{"formula": "HgZn2Te3", "sg": "Cc", "xc": "HSEsol", "computed band gap [eV]": 1.2}
{"formula": "In2Ga3P4As", "sg": "Cm", "case": "(010) surface, 6.0 Å film", "xc": "HSE", "computed band gap [eV]": 1.1}
{"formula": "Ga2BP3", "sg": "Cm", "case": "(010) surface, 16.3 Å film", "xc": "HSE", "computed band gap [eV]": 0.9}
{"formula": "Y8Cu5AuZn2", "sg": "I4/mmm", "xc": "HSE", "computed band gap [eV]": 0.0}
{"formula": "(001) Fe2Pd8Sb surface", "sg": "C2/m", "case": "film 11.8 angstroms in thickness", "xc": "HSE", "computed band gap [eV]": 0.0}
{"formula": "(100) BaRh2GeP surface", "sg": "I4mm", "case": "film 4.0 angstroms in thickness", "xc": "HSE12s+SOC", "computed band gap [eV]": 0.0}
{"formula": "(11-20) IrB3 surface", "sg": "P-6m2", "case": "film 4.4 angstroms in thickness", "xc": "HSE", "computed band gap [eV]": 0.0}
{"formula": "Pt4Pd3", "sg": "Immm", "case": "(010) surface, 3.9 Å film", "xc": "HISS", "computed band gap [eV]": 0.0}
{"formula": "(110) YMoN3 surface", "sg": "Pmc21", "case": "film 12.1 angstroms in thickness", "xc": "HSE", "computed band gap [eV]": 2.3}
{"formula": "(001) Ni5GeAs2 surface", "sg": "Immm", "case": "film 5.6 angstroms in thickness", "xc": "HSE", "computed band gap [eV]": 0.0}
{"formula": "MgLaCuGa2", "sg": "I-4m2", "xc": "HSE", "computed band gap [eV]": 0.0}
{"formula": "MgZr3Pt2PdIn2", "sg": "Amm2", "case": "(010) surface, 6.5 Å film", "xc": "GGA-PBEsol", "computed band gap [eV]": 0.0}
{"formula": "Sr6CuAg5Zn6", "sg": "P-62m", "xc": "HSE12s", "computed band gap [eV]": 0.0}
{"formula": "Pb3S2Se", "sg": "C2/c", "case": "(010) surface, 19.0 Å film", "xc": "HSE", "computed band gap [eV]": 0.7}
{"formula": "(001) VCoAs surface", "sg": "Pnma", "case": "film 6.8 angstroms in thickness", "xc": "GGA-PBEsol", "computed band gap [eV]": 0.0}
{"formula": "Y2OBr2", "sg": "C2/m", "case": "ultrathin sheet, 2 ML", "xc": "OFR2", "remark": "doubtful: the gap is so narrow that the bands may be crossed or inverted", "computed band gap [eV]": 0.1}
{"formula": "Sc4Zr5", "sg": "I4/mmm", "case": "(110) surface, 6.7 Å film", "xc": "HISS", "computed band gap [eV]": 0.0}
{"formula": "CaPtGa", "sg": "P-6m2", "case": "(11-20) surface, 8.6 Å film", "xc": "r²SCAN", "computed band gap [eV]": 0.0}
{"formula": "Tl5F3Br2", "sg": "C2/m", "xc": "HSE", "computed band gap [eV]": 2.9}
{"formula": "Ga2Al3N5", "sg": "I4/mmm", "case": "(001) surface, 10.3 Å film", "xc": "HSE", "computed band gap [eV]": 3.8, "measured": "Ga2Al3N5 (alloy, P63mc): band gap 5.0 eV (film, 10 K, band-edge photoluminescence peak)"}
{"formula": "Sr2CaAu2", "sg": "P4/mbm", "case": "(101) surface, 11.8 Å film", "xc": "BLYP", "computed band gap [eV]": 0.0}
{"formula": "CoV", "case": "(110) film, about 10 Å thick", "xc": "PBEsol+DMFT", "computed band gap [eV]": 0.0}
{"formula": "(100) ScAu3 surface", "sg": "Pmmn", "case": "film 9.6 angstroms in thickness", "xc": "HSE", "computed band gap [eV]": 0.0}
{"formula": "(110) Ta4W5Mo surface", "sg": "P4/mmm", "case": "film 9.0 angstroms in thickness", "xc": "GGA-PBEsol", "computed band gap [eV]": 0.0}
{"formula": "Sr6RhSb2", "case": "(10-10) slab, thickness ≈ 8 Å, indices referred to the ordered cell, Na substituted for the outermost Sr", "xc": "HSE", "computed band gap [eV]": 0.0}
{"formula": "HgZn4S2Se3", "sg": "Cm", "xc": "HSE", "computed band gap [eV]": 1.8}
{"formula": "(11-20) FrLuS2 surface", "sg": "R-3m", "case": "film 6.0 angstroms in thickness", "xc": "sX-LDA", "computed band gap [eV]": 2.0}
{"formula": "Mn3Fe", "sg": "P63/mmc", "xc": "GGA-PBEsol", "computed band gap [eV]": 0.0}
{"formula": "CuAg3Zn2Ge2Se8", "sg": "C2", "xc": "GGA-PBEsol", "computed band gap [eV]": 0.0}
{"formula": "Ti6CoCu", "sg": "I4/mmm", "case": "(100) surface, 10.5 Å film", "xc": "GGA-PBEsol", "computed band gap [eV]": 0.0}
{"formula": "Cu4Hg2PbGeS6Se2", "sg": "Cm", "xc": "r²SCAN", "computed band gap [eV]": 0.0}
{"formula": "Ba5SeS3Te", "sg": "Cm", "xc": "GGA-PBEsol", "computed band gap [eV]": 1.7}